When PdIn (Pm-3m) is calculated with r2SCAN, the DOS within ~0.2 eV of EF is 0.310 states/eV per atom and the average Fermi velocity is 11.15 10⁵ m/s.

We ran PBEsol on TiOs2Ge (Fm-3m) and found that its volume is 13.9 Å³/atom.

When Mg3HgSe3Te (P3m1) (-2.4% (11-20) biaxial strain) is calculated with HSE06, the calculated min. direct gap is 1.289 eV, the elastic strain energy is 6.296 meV atom⁻¹ and the average in-plane stress (tensile positive) is -1.410 GPa.

When Cd6TeS4Se (Cm) is calculated with r2SCAN, the volume is 27.4 Å³/atom.

Experimentally, CuAlSe2 (chalcopyrite, I-42d) has a band gap of 2.65 eV (110 K). We ran HSE06 on copper aluminium diselenide (CuAlSe2) (P4_2/m) and found that its calculated min. direct gap is 4.101 eV.

Measurements on MgO2 (Pa-3) find an optical gap of 4.41 eV (nanostructure, UV-Vis absorption). When magnesium peroxide (MgO2) (Pa-3) is calculated with LAK, the calculated min. direct gap is 4.881 eV.

When RhSrKH6 (F-43m) is calculated with PET-OMAD-S (machine-learned potential), the speed of sound (longitudinal, polycrystalline) is 4.087 km s⁻¹, the S-wave velocity of the polycrystalline material is 2.294 km s⁻¹ and the ΘD (elastic) is 327.3 K.

We ran PBEsol on In2ZnTi (P4/mmm) and found that its calculated energy gap is 0.00 eV.

Experimentally, unstrained IrW (Pmma) has a volume of 14.78 Å³/atom (diffraction). When B19 IrW (Pmma) (-2.25% (010) biaxial strain) is calculated with HSE12+SOC, the volume is 14.2 Å³/atom.

When Al3Ga2N3P2 (R3m) (under 2.5 GPa pressure) is calculated with PBEsol (remark: without LO-TO splitting), the top zone-centre optical mode is 703 cm-1.

When Ni4Ru3Co (P4/mmm) is calculated with PBEsol, the K0 is 269 GPa.

We ran LDA on BiPb2Sr (P4/mmm) (+1.6% (110) biaxial strain) (remark: doubtful) and found that its DOS within ~0.2 eV of EF is 0.560 states/eV per atom.

When Hg2Na2TeSe (C2/m) is calculated with PBEsol, the volume is 29.4 Å³/atom.

When AlScMg2 (P4/mmm) is calculated with PET-OMAD-S (machine-learned potential), the elastic tensor component C11 is 65.22 GPa, the elastic tensor component C12 is 65.31 GPa, the elastic tensor component C13 is 27.16 GPa, the elastic tensor component C33 is 89.41 GPa and the elastic tensor component C44 is 48.31 GPa.

We ran r2SCAN on Na3LiSn2O6 (P1) and found that its volume is 13.9 Å³/atom.

When Al4Ga4TeSe7 (P3m1) (ε_[11-20] = -1%, uniaxial) is calculated with DD-RSH-CAM+SOC, the calculated min. direct gap is 1.869 eV.

We ran WC on Al4CuRh3 (P4/mmm) and found that its DOS within ~0.2 eV of EF is 0.231 states/eV per atom.

When Ti2W2Ta (I4/mmm) is calculated with PBEsol+SOC, the DOS within ~0.2 eV of EF is 1.314 states/eV per atom.

We ran HSE06 on RbPBr6 (C2/m) and found that its min. Br–1NN distance is 2.327 Å and its longest Br bond length in the first coordination shell is 2.359 Å.

When SnGeC4 (P3m1) is calculated with r2SCAN, the heat of formation is 1.05 eV atom⁻¹.

When TaRhBa2O6 (Fm-3m) is calculated with PET-MAD-S 1.6 (machine-learned potential), the K0 is 167 GPa.

We ran r2SCAN on Tl2MnSnSe4 (I-42m) (remark: doubtful: the result may have an error that comes from the set-up or the analysis) and found that its maximum local spin moment is 4.459 μB.

We ran GLLB-SC on Ba2NF (R-3m) and found that its calculated min. direct gap is 2.828 eV.

We ran GW (G₀W₀@r2SCAN) on ZnH4O2Br2 (C2/m) and found that its calculated min. direct gap is 6.086 eV.

When HgBa2O2Br2 (C2/m) is calculated with mBEEF, the calculated energy gap is 4.03 eV.

We ran MS-B86bl on Mo5TiGe2 (P-4m2) and found that its volume is 15.0 Å³/atom.

We ran BEEF-vdW on KrH2 (P4_2/mnm) (remark: doubtful) and found that its direction-averaged hole mass mh (harmonic mean) is 5.532 m_0.

We ran WC on ilmenite-type ZnSnO3 (R-3) and found that its volume is 11.4 Å³/atom.

We ran r2SCAN-L on Sn2Y4N (I4/mmm) and found that its DOS within ~0.2 eV of EF is 0.849 states/eV per atom.

When AuAg2Zr (I4/mmm) is calculated with HSE06, the volume is 18.3 Å³/atom.

When Zn4Si (I4/m) (on the lattice of Al4Si) is calculated with HSE06, the calculated energy gap is 0.00 eV.

When Ga4Al3N4As3 (R3m) is calculated with r2SCAN+rVV10+SOC, the DOS within ~0.4 eV of EF is 0.077 states/eV per atom.